First-principles data

## C2Si in P3m1, trigonal, (0001) plane strained biaxially by -2.4%
PBE results
strain normal to the (0001) plane: 0.508 %

## ZnSiO3 in Pmn21, orthorhombic
SevenNet-l3i5 (machine-learned potential) results
remark: without LO-TO splitting
top optical phonon: 1186 cm-1

## ordered ZrS1.5Se0.5 in Cm, monoclinic
PBE+D3(BJ) results
volume: 22.2 Å³/atom

## hexagonal PtSn
PET-MAD-S 1.6 (machine-learned potential) results
volume: 20.3 Å³/atom
expt.: volume = 19.81 Å³/atom (diffraction)

## VMn2Al in P4/mmm, tetragonal
MACE-MPA-0 (machine-learned potential) results
energy relative to the Fm-3m order: 31.12 meV/atom

## TaVCN in P3m1, trigonal
r²SCAN results
density of states within about 0.2 eV of the Fermi level: 0.633 states/eV per atom
mean Fermi velocity: 3.178 10⁵ m/s

## Sc2InN3 in P-3m1, trigonal, (10-10) in-plane biaxial strain of +2%, no out-of-plane cell relaxation
LDA results
calculated smallest direct gap: 1.300 eV

## Pb3HgSe4 in R-3m
MACE-MPA-0 (machine-learned potential) results
energy of formation: -0.44 eV/atom

## rock-salt PbTe, (001) plane strained biaxially by -1%
PBEsol results
volume: 32.8 Å³/atom
expt.: unstrained PbTe (Fm-3m): volume = 33.60 Å³/atom (diffraction)

## Ta3WC2 in P-3m1, P-3m1 order with 12% unlike pairs
PBE results
density of states within about 0.4 eV of the Fermi level: 0.329 states/eV per atom

## ordered GeS0.5Se0.5 in R-3m, rhombohedral
SevenNet-l3i5 (machine-learned potential) results
lowest optical phonon at the zone centre (negative if imaginary): -107.5 cm⁻¹

## cubic perovskite CsPbBr3
PBE+D3 results
remark: without LO-TO splitting
top optical phonon: 97 cm-1

## Cs2ZnS2 in Ibam, orthorhombic
PBE results
volume: 33.1 Å³/atom

## SnSi5C6 in P3m1
PET-OMat-S (machine-learned potential) results
lowest optical phonon at the zone centre (negative if imaginary): 94.81 cm⁻¹

## Nb3Cl8, sheet, on the lattice of Nb3Br8
PBE results
work function: 4.44 eV

## ordered Sn0.5Ge0.5 in Imm2, orthorhombic, under uniaxial strain of +1% in the [010] direction
r²SCAN results
longest distance from Ge to its first shell of neighbours: 2.665 Å
mean transverse strain: -0.236 %

## WGeSi in I4mm, tetragonal, (100) in-plane biaxial strain of +2.25%, no out-of-plane cell relaxation
LAK results
density of states within about 0.2 eV of the Fermi level: 0.118 states/eV per atom

## ScTaO4 in P-4m2, tetragonal, at p = 10 GPa
B3LYP results
calculated band gap: 4.46 eV

## SrCaSTe in R3m, rhombohedral, under uniaxial strain of -2% in the [0001] direction
PBE results
mean transverse strain: 0.590 %

## ScGe2SbTe5 in P3m1, trigonal, (0001) plane strained biaxially by -1%
rev-vdW-DF2 results
energy relative to the unstrained cell: 1.561 meV/atom
mean in-plane stress, positive in tension: -0.865 GPa

## CoNiTi2O6 in R3
MACE-MPA-0 (machine-learned potential) results
shear modulus (Hill average): 72.37 GPa
Young's modulus (Hill average): 191.4 GPa
elastic constant C11: 305.4 GPa
elastic constant C12: 152.0 GPa
elastic constant C13: 112.9 GPa
elastic constant C33: 260.4 GPa

## HfNbN2 in P4/mmm
PBEsol results
density: 11.37 g/cm³
mean distance to the nearest neighbour: 2.218 Å
lattice constant a: 3.137 Å
lattice constant c: 4.444 Å
mean distance from the Nb site to its 6 nearest neighbours: 2.219 Å

## ordered In0.75Ga0.25N in P3m1, trigonal, (0001) plane strained biaxially by -1%
CHGNet 0.3.0 (machine-learned potential) results
volume: 14.8 Å³/atom

## HfSi3C2Ge2 in P3m1, trigonal, same cell size and shape as PbSi3C2Ge2
PBEsol results
density of states within about 0.2 eV of the Fermi level: 0.351 states/eV per atom